Calculated properties

With hybrid DFT (HSE06), we obtain for chalcopyrite GaCuS2 a calculated band gap of 2.15 eV. Experimentally, it has a band gap of 2.4 eV (chalcopyrite, 300 K).
With hybrid DFT (HSE06), we obtain for the strontium carbide SrC2 (R-3m) a calculated band gap of 2.95 eV.
Calculations on ThNI (R-3m) with vdW-DF-cx yield a calculated band gap of 1.66 eV.
Calculations on the lithium calcium nickel oxide Li2CaNiO3 (R3m) with hybrid DFT (HSE06) yield a calculated band gap of 5.03 eV.
With hybrid DFT (HSE06), we obtain for Ac2NI3 (P-1) a calculated band gap of 3.85 eV.
Calculations on pseudobrookite-type Ti3O5 with DFT (r2SCAN) yield a calculated band gap of 0.00 eV. As measured, Ti3O5 (C2/m) has a band gap of 0.3 eV (single crystal, 295 K, onset of optical conductivity from polarized reflectivity).
With DFT (r2SCAN), we obtain for the chromium manganese carbide CrMn4C2 (C2/c) a calculated band gap of 0.00 eV.
Calculations on the cobalt manganese oxide CoMn3O4 (Amm2) with r2SCAN+U yield a calculated band gap of 1.06 eV.
Calculations on BiAsS3 (P21/c) with r2SCAN+rVV10 yield a calculated band gap of 1.33 eV.
With r2SCAN+rVV10, we obtain for the yttrium copper oxide YCu5O4 (P2/c) a calculated band gap of 1.05 eV.
With hybrid DFT (HSE06), we obtain for Li2C2O4·10H2O (P-1) a calculated band gap of 5.31 eV.
Calculations on the zirconium tin oxide ZrSn2O6 (P-31m) with hybrid DFT (HSE06) yield a calculated band gap of 5.02 eV.
Calculations on ZrMnGeN3 (P63mc) with DFT (r2SCAN) yield a calculated band gap of 0.00 eV.
Calculations on KNO (Imm2) with hybrid DFT (HSE06) yield a calculated band gap of 1.37 eV.
With hybrid DFT (HSE06), we obtain for Pd2SiS4 (P4/nmm) a calculated band gap of 1.47 eV.
Calculations on Cs40Na10CrAg9Bi20 (P-1) with hybrid DFT (HSE06) yield a calculated band gap of 0.80 eV.